Computed values

| Compound | Space group | Functional | Cell volume per atom [Å^3/atom] | measured |
|---|---|---|---|---|
| Ga8SbAs7 | Pmn2_1, no. 31 | r2SCAN | 23.5 | - |
| Sn3O2F2 | C2/c, no. 15 | r²SCAN+rVV10 | 17.3 | - |
| CaGdLuO4 | Pnma | r2SCAN | 13.5 | - |
| Zn2P2O7 | C2/c, no. 15 | r2SCAN | 11.1 | volume = 10.96 Å³/atom (diffraction) |
| Ti3CuAu2 | Pmma, no. 51 | r2SCAN | 16.0 | - |
| AgAlCr4Te8 | F-43m | PBEsol | 25.8 | - |
| Be26PdS27 | F-43m, no. 216 | r2SCAN | 14.7 | - |
| K6Ir2O9 | P2_1/c, no. 14 | r2SCAN | 17.6 | - |
| V5W3O20 | P1 | r²SCAN+U | 12.7 | - |
| ScMnP | Cmcm, no. 63 | r2SCAN | 16.4 | - |
| Zn2TiO4 | P4_122, no. 91 | r2SCAN | 10.8 | volume = 10.81 Å³/atom (diffraction) |
| spinel Co3O4 | - | r2SCAN | 9.3 | volume = 9.37 Å³/atom (diffraction) |
| Th3P4-type Ti3N4 | I-43d | HSE06 | 9.0 | - |
| RbW5ReAsTe7 | P1, no. 1 | r2SCAN | 26.4 | - |
| FeCrO3 | R32, no. 155 | r²SCAN+U | 9.9 | - |
| Be4PaN4 | I4/m, no. 87 | r2SCAN | 8.5 | - |